Simulation summary

ordered Mg0.5Zn0.5O (P3m1) / DFT (PBEsol) / bulk modulus: 131 GPa
simple cubic Bi / PBEsol+D3(BJ) / bulk modulus: 60 GPa; vs measured: Bi (R-3m): bulk modulus 34.2 GPa (at 4.2 K, from ultrasonic wave velocities, on a single crystal)
wurtzite InSb (P6_3mc) / vdW-DF-C09 / bulk modulus: 43 GPa; vs measured: InSb (zincblende, F-43m): bulk modulus 46 GPa
Hg3S2Se (P3m1) / DFT (PBEsol) / bulk modulus: 57 GPa
fcc Cu / GFN1-xTB (tight binding) / bulk modulus: 72 GPa; vs measured: bulk modulus 140 GPa (293 K, soft)
GaP (Fm-3m), lattice fixed to that of InP / optB88-vdW / bulk modulus: 24 GPa; vs measured: unstrained GaP (zincblende, F-43m): bulk modulus 88 GPa
SrTiNi2Sb2 (R3m) / PET-OMat-S (machine-learned potential) / bulk modulus: 71 GPa
GaSBr (Pmmn) / SevenNet-0+D3(BJ) (machine-learned potential) / bulk modulus: 26 GPa
MnCo3PtNi3 (P-4m2) / MACE-MPA-0 (machine-learned potential) / bulk modulus: 185 GPa
WMoS2Te2 (P-6m2) / rVV10 / bulk modulus: 50 GPa
LaN (Fm-3m), on the lattice of LaO / PW91 / bulk modulus: 163 GPa; vs measured: LaN (Fm-3m): bulk modulus 135.5 GPa (powder, high-pressure XRD)
Sr2InSbO6 (P4/mmm) / MACE-MPA-0+D3(BJ) (machine-learned potential) / bulk modulus: 125 GPa
gamma-Si3N4 (Fd-3m) / DFT (PBE) / bulk modulus: 292 GPa; vs measured: bulk modulus 290 GPa (γ, spinel, equation of state)
CaSnO3 (Pm-3m), lattice fixed to that of PbSnO3 / PET-MAD-S 1.6 (machine-learned potential) / bulk modulus: 132 GPa; vs measured: CaSnO3 (Pnma): bulk modulus 163 GPa (high-pressure diffraction)
zinc-blende InP (F-43m) / DFT (PBE) / bulk modulus: 60 GPa; vs measured: bulk modulus 71 GPa (from measured elastic constants)
ZrSiC2 (P3m1) / DFT (PBE) / bulk modulus: 160 GPa